First-principles data

- Al (Fm-3m), -3.6% uniaxial strain along [111], other dimensions held: OFR2 (remark: doubtful: the k-mesh, or the interpolation on it, may be too coarse) strain energy E_s 12.75 meV/atom, σ (uniaxial, tension positive) -7.420 GPa
- Mo₂V₃Nb₄ (P3̄m1, #164): PET-OMAD-S (machine-learned potential) single-crystal elastic constant C44 51.17 GPa, polycrystalline Poisson's ratio ν (Hill average) 0.401, speed of sound (longitudinal, polycrystalline) 5.119 km s⁻¹, transverse acoustic velocity v_T in polycrystalline form 2.084 km s⁻¹, θ_D from elastic constants 281.6 K
- Li3BrI2 (Imm2): r²SCAN volume per atom 30.1 Å3/atom
- B3Al3P2Sb4 (P3m1): HSE06 (remark: without LO-TO splitting) maximum zone-center phonon frequency (no LO-TO splitting) 833 cm^-1
- InLuN₂ (I4₁/amd, #141): PET-OMAD-S+D3(BJ) (machine-learned potential) formation enthalpy -0.85 eV per atom
- NiSrGe₂ (R3̄m, #166): GGA-PBEsol near-Fermi-level density of states (DOS, window half-width ≈ 0.2 eV) 0.333 states/eV per atom, Fermi velocity averaged over the Fermi surface 6.640 10⁵ m/s, direction-averaged ω_p 4.609 eV, ab-plane unscreened plasma frequency 5.076 eV, Drude plasma frequency for light polarized along c 3.494 eV, bulk resistivity × MFP, directional mean 16.42 10⁻¹⁶ Ω m²
- Sn₅Ge₄Si (I4̄, #82): r²SCAN volume per atom 28.5 Å3/atom
- sodium hexafluorobismuthate (NaBiF₆) (P312, #149): RPA@r²SCAN (remark: doubtful: it includes the strain energy of another functional's geometry) formation enthalpy -2.20 eV per atom
- Zn7Se6Te (R3m): GGA-PBEsol softest optical mode frequency at q = 0 (negative if unstable) 26.91 cm^-1
- RhSi₂ (Fm3̄m, #225): LDA (VWN) near-Fermi-level density of states (DOS, window half-width ≈ 0.4 eV) 0.328 states/eV per atom
- ScAl5N6 (P31m): PET-OMAD-S+D3(BJ) (machine-learned potential) formation enthalpy -1.58 eV per atom
- Hf₂SSeTe₂ (P3m1, #156): r²SCAN (remark: doubtful: it includes the strain energy of another functional's geometry) formation enthalpy -1.32 eV per atom
- GeHf₂C₃ (P3m1, #156): GGA-PBEsol θ_D from elastic constants 327.9 K
- Mo₂CaSrO₈ (I4̄, #82): r²SCAN harmonic mean of the directional hole effective masses 2.340 mₑ, Hill shear modulus 37.80 GPa, polycrystalline Young's modulus (Hill) 97.72 GPa, highest zone-center phonon frequency of the computed cell 896.9 cm^-1, E_mix (ref. CaMoO₄ and SrMoO₄, both I41/a) 7.853 meV/atom, polycrystalline Poisson's ratio ν (Hill average) 0.293
- Al₆NbMo (Cmmm, #65): r²SCAN-L formation enthalpy -0.38 eV per atom
- MgScZr2 (P4mm): MACE-MPA-0 (machine-learned potential) softest optical mode frequency at q = 0 (negative if unstable) 95.51 cm^-1
- Ga5P4Sb (Cm): HSE06 m_e* 0.27 mₑ
- Nb₂Zr₃TiN₆ (P6̄m2, #187): PET-MAD-S 1.6 (machine-learned potential) volume per atom 11.1 Å3/atom
- AlInO₃ (Pm3̄m, #221), at the lattice parameters of LaAlO₃: WC near-Fermi-level density of states (DOS, window half-width ≈ 0.2 eV) 0.346 states/eV per atom
- Pd₃ScMg₂ (P4/mmm, #123), uniaxial [110] strain of +3%: AM05 volume per atom 16.4 Å3/atom
- Ca2Mg2AsS2Cl (Imm2): r²SCAN+D3(BJ) softest optical mode frequency at q = 0 (negative if unstable) -72.26 cm^-1, average high-frequency dielectric constant 5.362, n_avg (long-wavelength limit, mean over directions) 2.316
- Pd₂SrGeP (I4mm, #107): SCAN (remark: doubtful: it includes the strain energy of another functional's geometry) formation enthalpy -0.86 eV per atom
- CoZn₂MnSe₄ (P4̄2m, #111): PBEsol+SOC net spin moment 0.94 Bohr magnetons per atom
- NbWCN (Pmma, #51): GGA-PBEsol formation enthalpy -0.54 eV per atom
- B20 MnSi (P213), +0.75% biaxial strain in the (001) plane: optB86b-vdW near-Fermi-level density of states (DOS, window half-width ≈ 0.2 eV) 0.689 states/eV per atom, DOS spin polarization near E_F -47.81 %, largest on-site spin moment 1.040 μ_B; vs measured: unstrained MnSi (cubic B20, P213): ordered moment = 0.4 μB (for Mn, 0 K)
- MgSrS₂O₈ (P3̄m1, #164): HSE06 volumetric mass density 3.167 g cm⁻³, mean nearest-neighbour (NN) spacing 1.618 Å, a 5.120 Å, cell parameter along the c axis 7.023 Å, average Mg-site bond length (6 nearest neighbors) 2.054 Å
- ScLiSe₂ (P3̄m1, #164): GGA-PBEsol m_e* 0.55 mₑ
- Pb2Cl5F (I4mm): r²SCAN formation enthalpy -1.17 eV per atom
- HgSrBaP₂ (Cmc2₁, #36): PET-OMat-S (machine-learned potential) (remark: without LO-TO splitting) maximum zone-center phonon frequency (no LO-TO splitting) 235 cm^-1
- GeSi₅ (Cmc2₁, #36): HSEsol calculated minimum direct band gap 1.020 eV
- Al₂In₂SbAs₃ (P4̄m2, #115): PET-OMat-S (machine-learned potential) (remark: without LO-TO splitting) maximum zone-center phonon frequency (no LO-TO splitting) 340 cm^-1
- Cu₄AgRh (P4/mmm, #123): r²SCAN near-Fermi-level density of states (DOS, window half-width ≈ 0.2 eV) 0.648 states/eV per atom, direction-averaged ω_p 5.632 eV, ab-plane unscreened plasma frequency 6.059 eV, Drude plasma frequency for light polarized along c 4.661 eV, bulk resistivity × MFP, directional mean 8.988 10⁻¹⁶ Ω m², basal-plane ρλ 7.639 10⁻¹⁶ Ω m²